{"compound": "GeTh", "space_group": "Fm-3m", "method": "r²SCAN", "calculated E_gap [eV]": 0.00}
{"compound": "As3Pd2Se", "space_group": "P21", "method": "r²SCAN", "ΔEf [eV atom⁻¹]": -0.35}
{"compound": "monoclinic lanthanum orthotantalate", "space_group": "P21/c", "method": "a hybrid's calculation of manganese's light (HSE06 ΔSCF on r²SCAN+U's structure, scaled to measurement)", "Mn⁴⁺ ²E emission energy [eV]": 1.80}
{"compound": "BaInGeH", "space_group": "P3m1", "system": "(0001) surface", "method": "r²SCAN+rVV10", "remark": "may be polar", "E_surf [J m⁻²]": 0.74}
{"compound": "K3VMo3O13·2H2O", "space_group": "C2/m", "method": "r²SCAN", "density [g cm⁻³]": 3.41, "formation energy with respect to competing phases [meV atom⁻¹]": 6, "atomisation energy per atom [eV atom⁻¹]": 4.93}
{"compound": "Li-doped ZnTe (10^18.3 cm⁻³) grown at 1000 °C with an anion share of 0.95", "method": "HSE (33% exact exchange)", "acceptor level EA [eV]": 0.0447}
{"compound": "P4Rb6S16Sr3", "space_group": "P-4", "system": "no spin", "method": "r²SCAN+rVV10", "calculated E_gap [eV]": 2.92}
{"compound": "Rb2STe2", "space_group": "Cc", "method": "r²SCAN+rVV10", "magnetic moment per atom [Bohr magnetons per atom]": 0.00}
{"compound": "BiF8Tl", "space_group": "P-1", "method": "r²SCAN+rVV10, averaged at 300 K", "average effective mass of holes [m_0]": 10.05}
{"compound": "TiC on 2.1 nm HfO2 and 0.5 nm SiO2, cap plane with 2 Zr, oxygen plane with 3 vacant, contact plane with 4 vacant, second plane with 2 N and 1 O", "method": "Tsu-Esaki tunnelling with the PBEsol/HSE06 barrier and PBEsol band mass", "log10 of the gate leakage J_leak [A/cm²]": -3.99}
{"compound": "AlInP2/Ga3InAs4 (ε = −0.6%, cation-first stacking, Si–Si pairs)", "method": "HSE06 with PBE spin-orbit shift and PBE potential alignment", "remark": "positive if it keeps its carrier in the second material", "valence band offset [eV]": 1.07, "CBM offset [eV]": 0.185}
{"compound": "crystal of CuAlO2 with magnesium doping of 10^20.6 per cm³, thermally annealed at 600 °C following 910 °C growth at anion share 0.7 and copper share 1 under hydrogen at 10^0 bar", "method": "Our DFT code (r²SCAN)", "remark": "hydrogen from H2 or its compound with the anion, whichever gives it the lower chemical potential; in holes, at the solubility limit", "doping limit in cm⁻³ (log10)": 20.63}
{"compound": "NiScSi2", "space_group": "Cmcm", "system": "(131)-oriented surface", "method": "r²SCAN", "r2SCAN molecular adsorption energy of CH4 [eV]": -0.17, "r²SCAN co-adsorption energy of adjacent CH4 fragments [eV]": 0.12}
{"compound": "wurtzite ZnO", "space_group": "P63mc", "lab value": "band gap = 3.4 eV (298 K)", "method": "HISS", "calculated HISS band gap [eV]": 3.44, "offset of the lowest direct gap above the band gap calculated with HISS [eV]": 0.00}
{"compound": "Nb-doped MoS2 (10^20.7 cm⁻³) grown at 1100 °C with an anion share of 0.9", "method": "VASP (PBEsol with hybrid band edges)", "log10 hole carrier concentration (cm-3)": 20.70, "acceptor level EA [eV]": 0.177, "thermodynamic supersaturation [eV]": 0.102}
{"compound": "Ba3In2O5Cl2", "space_group": "I4/mmm", "method": "r²SCAN+rVV10", "ΔEf [eV atom⁻¹]": -2.60}